DFT results

Within revTPSS, In3NPAs (P3m1) is found to have a density of states within about 0.2 eV of the Fermi level of 0.116 states/eV per atom.
Within DFT-r2SCAN, a sheet of In2SeS (+1.5% biaxial strain in its plane) is found to have a mean electron effective mass of 0.22 electron masses.
VTi2ZrN4 (P2/m) (-1% equibiaxial strain in (010)) was studied in DFT-PBE, where its net magnetic moment equals 0.11 μB per atom.
Within DFT (LDA), an atomically thin sheet of GeSSe (uniaxial ΔL/L0 = -2.4% along the in-plane direction orthogonal to a shortest lattice vector) is found to have a lowest optical phonon at the zone centre (negative if imaginary) of 124.9 cm⁻¹.
Within Stillinger-Weber (force field), CdZnTe2 (R3m) is found to have a volume of 31.0 Å³ per atom.
chalcopyrite AgInSe2 (I-42d) was studied in DFT (LDA) (remark: without LO-TO splitting), where its highest zone-center phonon frequency equals 211 cm⁻¹. As measured, it has a highest zone-centre phonon of 219 cm⁻¹ (single crystal, polarised far-infrared reflectivity at room temperature).
Ga3AlP2Sb2 (Amm2) was studied in MACE-MPA-0 (machine-learned potential), where its elastic Debye temperature equals 304.9 K.
MnSe2O6 (P21/c) (+1.5% [001] uniaxial strain) was studied in r2SCANh, where its calculated band gap equals 2.70 eV.